Calculated properties

Formula  Space group  System  Method  Bulk modulus K [GPa]  expt.
rocksalt lanthanum monoselenide  Fm3̄m  -  PET-MAD-S 1.6 (machine-learned potential)  77  bulk modulus = 74 GPa (powder, synchrotron X-ray diffraction in a diamond anvil cell)
HAlO2  Pnnm  -  MACE-MPA-0+D3(BJ) (machine-learned potential)  223  HAlO2 (phase not stated): bulk modulus = 134 GPa
Mn₆IrNi  P6̄m2  -  MACE-MPA-0 (machine-learned potential)  152  -
rutile-type silica  -  at 5 GPa  r²SCAN  335  SiO2 (rutile type, P42/mnm) at ambient pressure: bulk modulus = 306 GPa (single crystal, Brillouin scattering)